How well do first-principles methods describe rock-salt KF?

Formation energy
- experiment: -567 kJ/mol, or -2.94 eV/atom (formation enthalpy, 298.15 K, National Bureau of Standards evaluated thermochemical data)
- calculated, LAK: -3.032 eV/atom
- calculated, r2SCAN+D4: -2.946 eV/atom
- calculated, DFT (LDA): -2.916 eV/atom
- calculated, DFT (r2SCAN): -2.929 eV/atom
- calculated, vdW-DF3-opt2: -2.876 eV/atom
- calculated, vdW-DF2: -3.031 eV/atom
- calculated, revPBE: -2.623 eV/atom
- calculated, DFT (PBEsol): -2.723 eV/atom
- calculated, rVV10: -2.885 eV/atom
- calculated, DFT (PBE): -2.712 eV/atom
- calculated, HSE06+D3: -2.925 eV/atom
- calculated, hybrid DFT (HSE06): -2.792 eV/atom
- calculated, PBE0: -2.805 eV/atom
- calculated, PET-MAD-S 1.6+D3(BJ) (machine-learned potential): -3.018 eV/atom

Poisson's ratio
- experiment: 0.283 (rock salt, 300 K, Hill average of single-crystal constants, ultrasonic pulse)
- experiment: 0.275 (isotropic average of measured elastic constants)
- calculated, BEEF-vdW: 0.248
- calculated, DFT (PBEsol): 0.272
- calculated, vdW-DF3-opt2: 0.268
- calculated, PBE0: 0.264
- calculated, SCAN: 0.284
- calculated, vdW-DF2: 0.269
- calculated, DFT (PBE): 0.262
- calculated, optB86b-vdW: 0.27
- calculated, B3LYP: 0.259
- calculated, DFT (r2SCAN): 0.28
- calculated, r2SCAN+rVV10: 0.288
- calculated, AM05: 0.254
- calculated, hybrid DFT (HSE06): 0.264
- calculated, DFT (LDA): 0.293

Highest zone-center phonon (calculated without LO-TO splitting)
- experiment: 185.8 cm⁻¹
- calculated, LAK: 216 cm⁻¹
- calculated, SCAN: 199 cm⁻¹
- calculated, DFT (PBE): 167.1 cm⁻¹
- calculated, DFT (r2SCAN): 193 cm⁻¹
- calculated, AM05: 162 cm⁻¹
- calculated, DFT (LDA): 211.9 cm⁻¹
- calculated, PBE0: 175 cm⁻¹
- calculated, hybrid DFT (HSE06): 175 cm⁻¹
- calculated, r2SCAN+rVV10: 204 cm⁻¹
- calculated, PET-OMat, harmonic, on a structure that the potential relaxed and DFT didn't: 169 cm⁻¹
- calculated, PET-MAD, harmonic, on a structure that the potential relaxed and DFT didn't: 204 cm⁻¹
- calculated, PET-OMat-S (machine-learned potential): 168.2 cm⁻¹
- calculated, DFT (PBEsol): 183.4 cm⁻¹
- calculated, PBE+D3: 175.8 cm⁻¹